Computed values

Crystal; Symmetry; Case; Functional; Remark; Result; lab value
orthorhombic LaTaNbIr2; F222; -; SCAN; doubtful: it includes the strain energy of another functional's geometry; energy of mixing from LaTa2Ir2 and LaNb2Ir2 in the I4/mmm structure 0.844 meV/atom; -
monoclinic Sr2MnMgO2Se2; Cm; -; PBEsol; -; magnetic moment 0.00 μB per atom; -
rhombohedral MgHfN2; R-3m; -1.5% axial strain in the [0001] direction; HSE06; -; calculated smallest direct gap 3.159 eV; -
tetragonal MoAuAl; I4mm; using the NbAuAl cell parameters; HSE06; -; "density of states within about 0.2 eV of the Fermi level 0.464 states/eV per atom; mean Fermi velocity 4.035 10⁵ m/s"; -
tetragonal ZrScInAl; I4/mmm; -; WC; doubtful: it includes the strain energy of another functional's geometry; formation energy -0.44 eV per atom; -
tetragonal MoPd3Zn2; P4/mmm; -; MACE-MPA-0 (machine-learned potential); -; volume 14.6 Å³ per atom; -
orthorhombic TaNbGe; Fmmm; [001] axis strained by +2%, remaining dimensions unchanged; PBEsol; without LO-TO splitting; highest zone-center phonon 297 cm⁻¹; -
CoNiCu2; I-4m2; -; PBEsol; without LO-TO splitting; highest zone-center phonon 285 cm⁻¹; -
monoclinic K2S2O5; P2_1/m; (001)-plane biaxial strain: -1.5%; SCAN0; -; calculated smallest direct gap 5.956 eV; -
orthorhombic ZrMoN2; Pmmn; using the ZrTiN2 cell parameters; LDA; -; calculated band gap 0.00 eV; -
trigonal MgLaAgP2; P3m1; -; LDA; -; formation energy -0.93 eV per atom; -
monoclinic AlIn2GaO4F4; Cm; -; HSE06; -; formation energy -2.32 eV per atom; -
tetragonal Al5As4Sb; I-4m2; -; PBEsol; -; volume 24.1 Å³ per atom; -
rhombohedral CsRbS; R-3m; -; PET-OMAD-S (machine-learned potential); -; lowest optical phonon at the zone centre (negative if imaginary) 40.09 cm⁻¹; -
monoclinic Sn2PbO6; Cm; -; r2SCAN; -; electron effective mass 0.23 electron masses; -
tetragonal Sr4PbTeSe4; I4/m; -; PBEsol; -; static dielectric constant 20.1; -
tetragonal Hf5Mg; P4/mmm; -; LDA; -; formation energy 0.05 eV per atom; -
orthorhombic MnPt5; Cmmm; (010)-plane biaxial strain: -1%; PET-OMat-S (machine-learned potential); -; volume 15.2 Å³ per atom; -
VNbMoP3; R3; +1.6% biaxial strain in the (0001) plane, other dimensions held; SevenNet-0 (machine-learned potential); -; "energy relative to the unstrained cell 6.999 meV/atom; mean in-plane stress, positive in tension 4.554 GPa"; -
alpha-krypton(II) fluoride; -; -; LDA; without LO-TO splitting; highest zone-center phonon 520 cm⁻¹; -
ZrScAg8; P4/m; -; PBEsol; -; bulk modulus 121 GPa; -
fluorite-type nickel disilicide; -; (110)-plane biaxial strain: -0.75%; GFN1-xTB (tight binding); -; lowest optical phonon at the zone centre (negative if imaginary) 170.9 cm⁻¹; -
SrPt2ZnAl; I-4m2; -; r2SCAN; -; resistivity times mean free path, ρλ (along c) 14.86 10⁻¹⁶ Ω m²; -
CoPtSi2; Pmc21; -; HSE06; -; formation energy -0.61 eV per atom; -
B1 lead monoselenide; -; (110)-plane biaxial strain: -0.5%; vdW-DF-cx; -; volume 29.2 Å³ per atom; unstrained PbSe (Fm-3m): volume 28.71 Å³/atom (diffraction)
tetragonal MnFe2Pd; I4/mmm; -; PBEsol; not the ground state; "density of states within about 0.2 eV of the Fermi level 0.837 states/eV per atom; mean Fermi velocity 3.540 10⁵ m/s; spin polarisation near the Fermi level -20.07 %; elastic constant C11 183.4 GPa; elastic constant C12 199.2 GPa; elastic constant C13 114.3 GPa"; -
tetragonal NbMoPd; P4/nmm; -; PBEsol+SOC; -; density of states within about 0.2 eV of the Fermi level 0.691 states/eV per atom; -
sudovikovite (platinum(IV) selenide); -; +1.5% axial strain in the [11-20] direction; rVV10; without LO-TO splitting; highest zone-center phonon 205 cm⁻¹; -
HgMg3Te4; Amm2; -; r2SCAN; -; volume 34.2 Å³ per atom; -
Mn3Pt2; P4/mmm; +2% uniaxial strain along [100]; AM05; "not the ground state; doubtful"; calculated band gap 0.00 eV; -
triclinic NiO2F2; P-1; [010] axis strained by +2.4%, remaining dimensions unchanged; HSE06; -; calculated band gap 2.14 eV; -
orthorhombic PtNi3Ge2Si2; Amm2; -; PBEsol; -; formation energy -0.41 eV per atom; -